Computed values

According to r2SCAN+rVV10, the neutral Mn$_{Al}$ defect in MnAu$_2$Al (P4/mmm) (32-atom supercell, elemental reference states) (remark: not the ground state; doubtful: it includes the strain energy of another functional's geometry) has a formation energy of 0.0 eV.
At the MACE-MPA-0 (machine-learned potential) level, SrNiAs$_2$ (Cmcm) (remark: without LO-TO splitting) shows a highest Γ-point phonon frequency of 210 cm⁻¹.
At the DFT-r2SCAN level, the Zn$_{Ga}$ defect in Ta$_4$GaP (P4/mcc) (1 of 4 replaced) shows a mean density of states in a window of roughly ±0.4 eV centred on E$_F$ of 0.509 states/eV per atom.
At the optPBE-vdW level, the (110) surface of Au6InSn3 (Cmc21) (13.9 Å film) shows a work function Φ of 4.6 eV.
At the vdW-DF-cx level, TaIrCo(10$\bar{1}$0) (P6$_3$/mmc) (14.6 Å thin film) shows a work function Φ of 4.0 eV.
According to DFT-r2SCAN, the Re$_{V}$ defect in B-vanadium pentoxide (1 of 8 replaced) has a total spin magnetic moment of the cell of 2 Bohr magnetons and a largest atomic spin magnetic moment of 0.607 Bohr magnetons.
According to PBEsol+DMFT, Ir2Co2NiAl5 (P2/m) has a largest long-lived d-shell local moment in the paramagnetic state of 0.221 Bohr magnetons, a largest instantaneous d-shell magnetic moment of 1.341 Bohr magnetons and a quasiparticle mass enhancement factor m*/m$_b$ of 1.341.
At the WC level, L10 AuCu (P4/mmm) (remark: doubtful: it includes the strain energy of another functional's geometry) shows a heat of formation of 0.0 eV per atom. As measured, AuCu (P4/mmm) has a formation enthalpy of -18 kJ/mol (at 320 K, by liquid tin solution calorimetry).
At the OFR2 level, Ca2RhPd3Ge4 (P-4m2) shows a mean density of states in a window of roughly ±0.4 eV centred on E$_F$ of 0.456 states/eV per atom.
At the MGGAC level, a neutral W vacancy in NbWMo6 (P4/mmm) (32-atom cell) shows a mean density of states in a window of roughly ±0.4 eV centred on E$_F$ of 0.611 states/eV per atom.
According to DFT-r2SCAN, the Mo$_{Ta}$ defect in Mg$_2$TaN$_3$ (C2/m) (1 of 6 replaced) has a cell parameter a of 5.346 Å, a cell parameter along the b axis of 9.240 Å, a c-axis lattice parameter of 5.360 Å, a ⟨d$_{NN}$⟩ (dopant site, 6-fold coordination) of 2.111 Å and a volume change per atom of -0.047 %.
According to DFT-HSE06, RbAuS2 (P4/mbm) has a heat of formation of -0.6 eV per atom.